Calculated properties

Compound; Symmetry; Method; Remark; Result; measured
F-43m GaSb(111)B on P63mc CdS(0001)A; -; r2SCAN+rVV10 with HSE06 band edges; -; "valence offset (film less substrate) 1.82 eV; conduction offset (film less substrate) 0.241 eV"; -
Al(111) (Fm-3m) deposited on CuBSe2(110) (I-42d); -; r2SCAN+rVV10; this method failed a lab check: work of separation; work of separation 0.685 J/m²; -
Ge(110) (Fd-3m)/SrTiO3(100) (Pm-3m) stack, fit 3; -; r2SCAN+rVV10 with HSE06 band edges; -; "valence offset (film less substrate) 2.83 eV; conduction offset (film less substrate) 0.167 eV"; -
tetragonal Zr2MoIn; P4/mmm; r2SCAN+rVV10; -; "work of adhesion to GaN(10−10) by r2SCAN+rVV10 2.40 J/m²; wetting ratio with GaN(10−10) by r2SCAN+rVV10 0.71"; -
Au3Ir/a-Al2O3 stack; -; r²SCAN; a learned potential made the glass; "work function of the parted electrode 5.11 eV; unrelaxed work of separation 0.463 J/m²"; -
orthorhombic La3Ga2Al9; Immm; r²SCAN; -; formation energy -0.42 eV per atom; -
AuRe on amorphous ZrO2; -; r²SCAN; a learned potential made the glass; "work function of the parted electrode 4.69 eV; unrelaxed work of separation 0.614 J/m²"; -
Cu(001) coating on TaN-terminated Ta2N(11−21); -; r2SCAN+rVV10; -; "work of separation 3.34 J/m²; work of adhesion (at most twice the metal's surface energy) 3.34 J/m²; contact angle 49.2 degrees; spacing 2.09 Å"; -
Pm-3m VIr3(110) on Pa-3 ZnSe2(110); -; r2SCAN+rVV10; -; "shortest distance across 2.37 Å; interface dipole -1.04 eV"; -
tetragonal MgGaAlTe4; I-4; DD-RSH-CAM with spin-orbit coupling; -; calculated band gap 2.31 eV; -
P63/mmc Nb4AlC3(0001) on R-3m GeSb2Te4(0001), fit 2; -; r2SCAN+rVV10; this method failed a lab check: work of separation; work of separation 1.83 J/m²; -
ML ZrS2 supported on CoSi2(111); -; r2SCAN+rVV10 with HSE06 band edges; this method failed a lab check: a barrier's change between two contacts, against spectra; "electron barrier 0.420 eV; hole barrier 1.57 eV"; -
stannite-type CuZn2GaS4; -; r²SCAN; -; volume 19.1 Å³ per atom; volume = 19.03 Å³/atom (299 K, diffraction)
RuB2(001) (Pmmn) deposited on K2MgH4(001) (I4/mmm), fit 2; -; r2SCAN+rVV10; this method failed a lab check: work of separation; work of separation 0.942 J/m²; -
Au3Ti/a-HfO2 stack; -; r²SCAN; a learned potential made the glass; "work function of the parted electrode 4.07 eV; unrelaxed work of separation 2.26 J/m²"; -
K2SiF6(110) (Fm-3m)/MgAl2O4(110) (Fd-3m) stack; -; r2SCAN+rVV10 with HSE06 band edges; -; "valence offset (film less substrate) -3.63 eV; conduction offset (film less substrate) -0.698 eV"; -
YSb(100) (Fm-3m) deposited on InGaP2(100) (P-4m2) [zincblende (110)]; -; r2SCAN+rVV10; -; "shortest distance across 2.58 Å; interface dipole -0.589 eV"; -
Ni(111) coating on rutile-type TiO2(101); -; r2SCAN+rVV10; this method failed a lab check: a work of adhesion's change between two substrates; "work of separation 1.41 J/m²; work of adhesion (at most twice the metal's surface energy) 1.41 J/m²; contact angle 115 degrees"; Ni on TiO2: work of adhesion = 1.76 J/m² (liquid metal, sessile drop)
Ba2Bi2O5(100) (P21/c)/Sm2O2S(01-11) (P-3m1) stack; -; r2SCAN+rVV10 with HSE06 band edges; 4f levels left out; "valence offset (film less substrate) -0.209 eV; conduction offset (film less substrate) -1.41 eV"; -
SrMg2As2(0001) (P-3m1)/BaO(100) (Fm-3m) stack; -; r2SCAN+rVV10 with HSE06 band edges; -; "valence offset (film less substrate) 2.07 eV; conduction offset (film less substrate) 0.699 eV"; -
Pnma YF3(010) on Imma SiB3(010); -; r2SCAN+rVV10 with HSE06 band edges; -; "valence offset (film less substrate) -5.83 eV; conduction offset (film less substrate) 2.30 eV"; -
Cr(110) (Im-3m) deposited on As2Te3(001) (C2/m); -; r2SCAN+rVV10; -; "shortest distance across 2.51 Å; interface dipole 0.867 eV"; -
Ni3Se2(10-11) (R32) deposited on Pb2ZrTiO6(110) (I4mm) [perovskite (100)]; -; r2SCAN+rVV10; -; "shortest distance across 2.05 Å; interface dipole 1.17 eV"; -
W5Si3(100) (I4/mcm) on ScTaO4(010) (P2/c); -; r2SCAN+rVV10 with HSE06 band edges; this method failed a lab check: a barrier's change between two metals on one substrate; "electron barrier 1.74 eV; hole barrier 4.05 eV"; -